{"formula": "tetragonal RhAg3Zn4", "sg": "P4/mmm, #123", "case": "(110) facet, 8.6 Å film", "xc": "DFT (PBEsol)", "remark": "doubtful", "mean density of states in a window of roughly ±0.2 eV centred on EF [states/eV per atom]": 0.440}
{"formula": "tetragonal Sr2MnGe2OS6", "sg": "P-421m, #113", "xc": "PBEsol+DMFT", "remark": "not the ground state", "long-time d-shell moment in the paramagnet (maximum over sites) [μB]": 4.780, "instantaneous d-shell moment (maximum over sites) [μB]": 4.803}
{"formula": "tetragonal RhPd2Cu5", "sg": "I4/mmm, #139", "case": "(100) facet, 3.8 Å film", "xc": "DFT (PBEsol)", "mean density of states in a window of roughly ±0.2 eV centred on EF [states/eV per atom]": 0.905}
{"formula": "rhombohedral Pt2CuZn", "sg": "R-3m, #166", "case": "(11-20) facet, 6.9 Å film", "xc": "hybrid DFT (HSE06)", "calculated VBM–CBM gap [eV]": 0.00}
{"formula": "tetragonal YSc4N5", "sg": "I4/m, #87", "case": "(100) facet, 3.6 Å film", "xc": "DFT (PBEsol)", "IP [eV]": 3.52}
{"formula": "hexagonal TiNbSi", "sg": "P-62m, #189", "case": "(10-10) facet, 5.9 Å film", "xc": "HISS+SOC", "calculated VBM–CBM gap [eV]": 0.00}
{"formula": "alpha-SnS", "sg": "Pnma", "xc": "OFR2", "calculated largest gap near EF [eV]": 1.052, "calculated energy gap between occupied and unoccupied states [eV]": 1.052, "lab value": "band gap 1.16 eV (orthorhombic (GeS-type, Pnma), single crystal, 20 K, x-polarised optical absorption)"}
{"formula": "tetragonal In2Ga2PAs3", "sg": "P-4m2, #115", "case": "beryllium at the gallium position, 1 in 8", "xc": "PET-OMat-S+D3(BJ) (machine-learned potential)", "energy of substitution [eV]": 0.54}